## MgCdZn₃S₅ (space group R3m), +1% uniaxial strain along [1-100]
GGA-PBEsol results
volume: 21.0 Å³ per atom

## fluorite cadmium(II) fluoride
DD-RSH-CAM results
computed band gap: 8.12 eV
measured: optical gap = 8.0 eV (reflection spectroscopy)

## CrRh₄ (space group I4/m)
PBEsol+DMFT results
largest lasting moment of a d shell in the paramagnet: 1.836 μB
largest instantaneous moment of a d shell: 2.758 μB
mass enhancement of the quasiparticles: 2.119

## TiCuZnAl (space group Pmmm)
PET-OMat-S (machine-learned potential) results
lowest optical phonon at the zone centre (negative if imaginary): 121.4 cm⁻¹

## yttrium oxyorthogermanate (Y₂GeO₅) (space group Cmc2₁)
GGA-PBEsol results
bulk modulus: 91 GPa

## BaWAs₃ (space group C2/m), at 3 GPa
r2SCAN+SOC results
computed band gap: 0.00 eV

## Bi₂GeO₅ (space group Cmc2₁), +3% biaxial strain in the (001) plane
MVS results
computed smallest direct gap: 3.361 eV
measured: Bi2GeO5 (orthorhombic, Cmc21): optical gap = 3.35 eV (powder, nanostructure, from absorption edge near 370 nm, nanosheet microflowers, UV-vis diffuse reflectance)

## Ag4I3Br (space group I-42m)
SevenNet-0 (machine-learned potential) results
shear modulus (Hill average): 4.80 GPa
Young's modulus (Hill average): 13.47 GPa
elastic constant C11: 26.72 GPa
elastic constant C12: 21.53 GPa
elastic constant C13: 21.46 GPa
elastic constant C33: 26.80 GPa

## Ge2TeS2Se (space group Cm)
rVV10 results
density: 3.857 g/cm³
mean distance to the nearest neighbour: 2.368 Å
lattice constant a: 11.06 Å
lattice constant b: 6.178 Å
lattice constant c: 6.160 Å
β of the conventional cell: 121.7 °

## Cd2Sn2S3Se (space group Cm)
N12 results
mean electron mass: 0.52 electron masses

## InGa₆N₄Sb₃ (space group Cm)
MACE-MPA-0 (machine-learned potential) results
bulk modulus: 52 GPa

## CaMg₂Se₃ (space group Immm)
GGA-PBEsol results
energy of formation: -1.50 eV per atom

## PtCoO₂ (space group R3̄m), +3% biaxial strain in the (10-10) plane
GGA-PBEsol results
mean Fermi velocity: 4.623 10⁵ m/s
energy relative to the unstrained cell: 28.88 meV/atom
mean in-plane stress, positive in tension: 14.49 GPa

## Ta2Au2In (space group I4/mmm)
GGA-PBEsol results
energy of formation: -0.01 eV per atom

## CsAgC₂ (space group P4/mmm)
r2SCAN+SOC results
mean electron mass: 0.49 electron masses

## LaScNi2Sn2 (space group P-3m1)
HSE results
remark: without LO-TO splitting
top optical phonon: 233 cm⁻¹

## niobium metal (Nb) (space group Fddd), +1.5% biaxial strain in the (010) plane
HSE results
computed band gap: 0.00 eV
measured: unstrained Nb (phase not stated): band gap = 0 eV (a metal, no gap)

## Al₇P₂As₃Sb₂ (space group R3m)
HSE results
computed band gap: 1.02 eV

## MnPtH₆ (space group R3̄)
r²SCAN results
energy of formation: -0.03 eV per atom

## BeCdO2 (space group I-42d), at 12 GPa
r2SCAN+rVV10 results
computed band gap: 2.10 eV

## NaCd₂InSe₂S₂ (space group Fmm2)
PET-MAD-S 1.6 (machine-learned potential) results
transverse speed of sound in a polycrystal: 1.653 km/s
elastic Debye temperature: 183.6 K

## Pb2Se3S (space group Pm)
PET-OMat-S (machine-learned potential) results
elastic Debye temperature: 120.6 K

## TiTaCo₂Si₂ (space group Amm2), -3.6% biaxial strain in the (010) plane
HSE results
computed band gap: 0.00 eV

## YScO₄ (space group Cm), at 3 GPa
GGA-PBEsol results
volume: 11.3 Å³ per atom